trigonal Cd3MgZn2O6 [P31m, trigonal], +1% uniaxial strain along [11-20], other dimensions held by MACE-MPA-0 (machine-learned potential) (remark: without LO-TO splitting) -> highest phonon wavenumber at q = 0 (without LO–TO splitting) 515 cm^-1
trigonal Al2NP [P3m1, trigonal] by PBE (remark: without LO-TO splitting) -> highest phonon wavenumber at q = 0 (without LO–TO splitting) 632 cm^-1
orthorhombic CdHg2S3 [Imm2, orthorhombic] by MACE-MPA-0 (machine-learned potential) (remark: without LO-TO splitting) -> highest phonon wavenumber at q = 0 (without LO–TO splitting) 254 cm^-1
CuAu-type copper indium diselenide by PET-MAD-S 1.6 (machine-learned potential) (remark: without LO-TO splitting) -> highest phonon wavenumber at q = 0 (without LO–TO splitting) 205 cm^-1; vs experimental value: CuInSe2 (I-42d): highest zone-centre phonon 212 cm⁻¹ (unpolarised far-infrared reflectivity)
LiSbOS [R3m] by vdW-DF-C09 (remark: without LO-TO splitting) -> highest phonon wavenumber at q = 0 (without LO–TO splitting) 355 cm^-1
monoclinic CdPb3TeSe3 [Cm, monoclinic] by MACE-MPA-0 (machine-learned potential) (remark: doubtful; without LO-TO splitting) -> highest phonon wavenumber at q = 0 (without LO–TO splitting) 145 cm^-1
trigonal GeSi5 [P3m1, trigonal] by r2SCAN (remark: without LO-TO splitting) -> highest phonon wavenumber at q = 0 (without LO–TO splitting) 507 cm^-1
rutile stannic oxide, +1.5% biaxial strain in the (110) plane, other dimensions held by rigid-ion Morse (force field) (remark: without LO-TO splitting) -> highest phonon wavenumber at q = 0 (without LO–TO splitting) 823 cm^-1; vs experimental value: unstrained SnO2 (P42/mnm): highest zone-centre phonon 781 cm⁻¹ (Raman)
LiCaAlF6 [P312] by PW91 (remark: without LO-TO splitting) -> highest phonon wavenumber at q = 0 (without LO–TO splitting) 556 cm^-1
trigonal GeSi5C6 [P31m, trigonal], on the lattice of SnSi5C6 by PET-OMat-S (machine-learned potential) (remark: without LO-TO splitting) -> highest phonon wavenumber at q = 0 (without LO–TO splitting) 773 cm^-1
beta-magnesium dichloride [P-3m1, trigonal], +1% biaxial strain in the (0001) plane by LDA (remark: without LO-TO splitting) -> highest phonon wavenumber at q = 0 (without LO–TO splitting) 347 cm^-1
SnSi3 [P3m1] by PBEsol (remark: without LO-TO splitting) -> highest phonon wavenumber at q = 0 (without LO–TO splitting) 460 cm^-1
trigonal Cd3S2Te [P3m1, trigonal], -1% biaxial strain in the (0001) plane by CHGNet 0.3.0 (machine-learned potential) (remark: without LO-TO splitting) -> highest phonon wavenumber at q = 0 (without LO–TO splitting) 227 cm^-1
tetragonal Tl2Te5 [I4/m, tetragonal] by PET-MAD-S 1.6 (machine-learned potential) (remark: without LO-TO splitting) -> highest phonon wavenumber at q = 0 (without LO–TO splitting) 157 cm^-1
Ag2TaNbO6 [P4/m] by MACE-MPA-0 (machine-learned potential) (remark: without LO-TO splitting) -> highest phonon wavenumber at q = 0 (without LO–TO splitting) 828 cm^-1
tetragonal ordered Mg0.5Zn0.5O [P-4m2, tetragonal] by PET-MAD-S 1.6+D3(BJ) (machine-learned potential) (remark: without LO-TO splitting) -> highest phonon wavenumber at q = 0 (without LO–TO splitting) 556 cm^-1
orthorhombic ordered Sn0.5Si0.5O2 [Cmmm, orthorhombic], -0.5% biaxial strain in the (001) plane by PBEsol (remark: without LO-TO splitting) -> highest phonon wavenumber at q = 0 (without LO–TO splitting) 837 cm^-1
Pb2ZrTiO6 [P4/mmm] by SevenNet-l3i5 (machine-learned potential) (remark: without LO-TO splitting) -> highest phonon wavenumber at q = 0 (without LO–TO splitting) 764 cm^-1
2H-molybdenum ditelluride, +2% uniaxial strain along [11-20], other dimensions held by vdW-DF-cx (remark: without LO-TO splitting) -> highest phonon wavenumber at q = 0 (without LO–TO splitting) 286 cm^-1; vs experimental value: unstrained MoTe2 (P63/mmc): highest zone-centre phonon 290 cm⁻¹ (micro-Raman)
germanium monoselenide, sheet, -1% biaxial strain in its plane by PW91 (remark: without LO-TO splitting) -> highest phonon wavenumber at q = 0 (without LO–TO splitting) 223 cm^-1
Sb2SeTe2, sheet, +1.2% biaxial strain in its plane by PBEsol (remark: without LO-TO splitting) -> highest phonon wavenumber at q = 0 (without LO–TO splitting) 181 cm^-1
tetragonal ZrCrN2 [P4/mmm, tetragonal] by SevenNet-l3i5 (machine-learned potential) (remark: without LO-TO splitting) -> highest phonon wavenumber at q = 0 (without LO–TO splitting) 461 cm^-1
In2GaAlO6 [P-6m2], at 4 GPa by r2SCAN (remark: without LO-TO splitting) -> highest phonon wavenumber at q = 0 (without LO–TO splitting) 762 cm^-1
monoclinic CoPtNi6Si8 [Pm, monoclinic] by PET-OMat-S (machine-learned potential) (remark: without LO-TO splitting) -> highest phonon wavenumber at q = 0 (without LO–TO splitting) 432 cm^-1